DFT results

ClI in P2_1/c by B1WC => calculated lowest direct band-gap energy E_dir 2.147 eV
Ba3PtO4 in I4/mmm, under biaxial strain of -0.5% in the (001) plane by HSE06 => calculated lowest direct band-gap energy E_dir 2.987 eV, strain energy 0.901 meV/atom, direction-averaged in-plane stress σ_ip (positive for tension) -1.610 GPa
gamma-Ge3N4, external pressure of 2.5 GPa by r²SCAN => calculated lowest direct band-gap energy E_dir 2.751 eV
Ga2TeSe in R3m, +3% biaxial strain in (0001), no Poisson relaxation by optB88-vdW => calculated lowest direct band-gap energy E_dir 0.407 eV; vs observed: GaTe0.5Se0.5 (alloy, monoclinic, C2/m): band gap 1.8 eV (nanostructure, photoluminescence)
BAlPSb in R3m by PBEsol => calculated lowest direct band-gap energy E_dir 1.465 eV
BaMg2O3 in Immm, external pressure of 12 GPa by DD-r²SCANH => calculated lowest direct band-gap energy E_dir 6.470 eV
InGaAl2P4 in P-42m by DD-r²SCANH => calculated lowest direct band-gap energy E_dir 2.440 eV
InAl4As2P3 in R3m by r²SCAN => calculated lowest direct band-gap energy E_dir 2.365 eV
PbZn3TeSSe2 in Cm by PBEsol => calculated lowest direct band-gap energy E_dir 1.540 eV
Ga3PSb2 in Pmm2 by HSE06 => calculated lowest direct band-gap energy E_dir 0.611 eV
2H-SnS2 in P-3m1, [0001], [11-20] shear strain component = +1.2% by HSE06+D3(BJ) => calculated lowest direct band-gap energy E_dir 2.773 eV; vs observed: unstrained SnS2 (CdI2 type, P-3m1): smallest direct gap 2.88 eV (single crystal, forbidden direct transitions, optical absorption)
Sr2Bi2O7 in Imma, -2.4% uniaxial strain along [001], other dimensions held by M06-SX => calculated lowest direct band-gap energy E_dir 2.511 eV
HgZn2S2Te in Imm2 by HSE06 => calculated lowest direct band-gap energy E_dir 0.965 eV
In5P4Sb in I-4m2, under biaxial strain of -2% in the (001) plane by HSE12 => calculated lowest direct band-gap energy E_dir 0.954 eV
Ga2SSe2 in Imm2 by TASK => calculated lowest direct band-gap energy E_dir 2.718 eV
Cs4BaSr3Bi4 in I-42m, under biaxial strain of -0.8% in the (001) plane by PBEsol => calculated lowest direct band-gap energy E_dir 0.694 eV
CdSbO2F in P2_1/m by LDA => calculated lowest direct band-gap energy E_dir 2.073 eV
CsBaAs in P4/nmm, at the lattice parameters of CsBaP by PBEsol => calculated lowest direct band-gap energy E_dir 0.859 eV
TiOsTe in F-43m, at the lattice parameters of TiFeTe by DD-r²SCANH => calculated lowest direct band-gap energy E_dir 2.145 eV
BaZrO3 in R-3c by GW (G0W0 from HSE06) => calculated lowest direct band-gap energy E_dir 5.161 eV; vs observed: BaZrO3 (cubic perovskite, Pm-3m): smallest direct gap 4.89 eV (UV-visible transmittance)
CdIn2PbCl6 in R3 by DD-r²SCANH => calculated lowest direct band-gap energy E_dir 4.707 eV
YSc5WO12 in P1, under biaxial strain of -2% in the (001) plane by LDA => calculated lowest direct band-gap energy E_dir 3.246 eV
Zn8Se5Te3 in P3m1 by HISS => calculated lowest direct band-gap energy E_dir 1.798 eV
In2AlAsSb2 in P3m1, under biaxial strain of -1% in the (0001) plane by LC-ωPBE => calculated lowest direct band-gap energy E_dir 4.647 eV, strain energy 2.534 meV/atom, direction-averaged in-plane stress σ_ip (positive for tension) -1.410 GPa